Formula & Symmetry & Method & Remark & Volume [Å³/atom] & experimental value \\
\hline
TiW2AgAl5 & Fmm2, No. 42 & MACE-MPA-0 (machine-learned potential) & - & 15 & - \\
B7N4P3 & Cm, No. 8 & HSE06+D3 & - & 12 & - \\
VSn2 & P6422, No. 181 & r2SCAN & doubtful & 20 & VSn2 (Fddd): volume = 20.24 Å³/atom (diffraction) \\
MgPb2SnSe4 & Cmmm, No. 65 & r2SCAN & - & 27 & - \\
Y2ScZn & P4mm & r2SCAN & - & 26 & - \\
ordered CuIn0.5Al0.5Te2 & I-42m, No. 121 & PET-OMAD-S (machine-learned potential) & - & 28 & - \\
Cu8Al & I4/mmm & EAM (force field) & - & 12 & - \\
ordered PbSe0.4Te0.6 & Immm, No. 71 & PBEsol & - & 31 & - \\
MgCdZnSe2S & C2 & PET-OMat-S (machine-learned potential) & - & 25 & - \\
KRbNaIrBr6 & Cm, No. 8 & PBEsol & - & 32 & - \\
Ta2NbWC4 & R3m, No. 160 & PET-OMAD-S (machine-learned potential) & - & 11 & - \\
Ca2IrRhAl & Imm2, No. 44 & PBEsol & - & 20 & - \\
MoB & Pnma, No. 62 & r2SCAN+SOC & - & 10 & MoB (I41/amd): volume = 10.23 Å³/atom (diffraction) \\
L21 TaCo2Al & - & PET-OMat-S (machine-learned potential) & - & 13 & - \\
ordered ZnSi0.25Ge0.75O3 & P-1, No. 2 & MACE-MPA-0 (machine-learned potential) & - & 9 & - \\
Be3HgS4 & P-43m, No. 215 & r2SCAN+rVV10 & - & 17 & - \\